Computed values

| compound | space group | system | theory | remark | calculated band gap E_g [eV] | expt. |
|---|---|---|---|---|---|---|
| GeZrO4 | P-4m2 | lattice fixed to that of HfZrO4 | GGA-PBEsol | - | 0.2 | - |
| Sb2Se2Te | R3m | (0001)-plane biaxial strain: -1.5% | PBE+D3(BJ) | - | 0.4 | - |
| gamma-germanium(IV) nitride | - | (001)-plane biaxial strain: +0.75% | r2SCAN0 | - | 4.3 | - |
| HgCdSeTe | P3m1 | -1% [0001] uniaxial strain | HSE | - | 0.3 | - |
| ordered Hf0.5Zr0.5O2 | P4/nbm | - | r²SCAN | - | 4.4 | - |
| RbO3Cl | R3m | uniaxial ε_[1-100] = +1.6%, ε_⊥ = 0 | PBE0 | - | 7.8 | - |
| HfSnS2Se2 | - | sheet, +1.6% biaxial strain in its plane | GGA-PBE | doubtful: so small a gap may close between the k-points | 0.1 | - |
| TiGeO4 | P-4m2 | - | revPBE | - | 1.9 | - |
| B2 AlPt | - | - | DFT-LDA | - | 0.0 | AlPt (P213): band gap 0 eV (a metal, no gap) |
| Mg2Cu | Fddd | -1% uniaxial strain along [010] | r²SCAN | - | 0.0 | unstrained Mg2Cu (Fddd): band gap 0 eV (metallic, no gap) |
| MgScGaO4 | R3m | - | mBJ | - | 5.3 | - |
| SnSi2Ge3 | Cc | - | GGA-PBE | - | 0.4 | - |
| AlGa5N6 | Cm | - | GGA-PBE | - | 2.0 | - |
| Zn2Hg3Cd3Se8 | Cmm2 | - | HSE | - | 1.1 | - |
| HfIr2NiSi4 | Pm | - | GGA-PBE | - | 0.0 | - |
| Rb3Ge3Br2ClI6 | Cm | (001)-plane biaxial strain: -1.5% | HSE06@PBE | - | 1.0 | - |
| monoclinic hafnium dioxide | P2_1/c | -3% [100] uniaxial strain | HSE06@PBE | - | 5.9 | unstrained HfO2 (monoclinic, P21/c): band gap 5.7 eV |
| TiHf2SiO8 | I-4m2 | shear strain of +3.6% between the [110] and [001] directions | GW (G0W0 from PBEsol) | - | 6.2 | - |
| rock-salt lanthanum monophosphide | - | - | GGA-PBE | - | 0.0 | - |
| PtSn3S8 | R-3m | +1.6% biaxial strain in (0001), no Poisson relaxation | GGA-PBE | - | 1.0 | - |
| CdCaAsI | Pmm2 | uniaxial ε_[001] = +3%, ε_⊥ = 0 | HSE06@PBE | - | 1.7 | - |
| Hf2ZnMgO6 | R3 | - | PW91 | - | 4.6 | - |
| ordered Sc2Te1.5Se1.5 | - | freestanding sheet | LAK | - | 1.1 | - |
| Mg6N2PSb | P4/mmm | - | HSE06@PBE | - | 1.9 | - |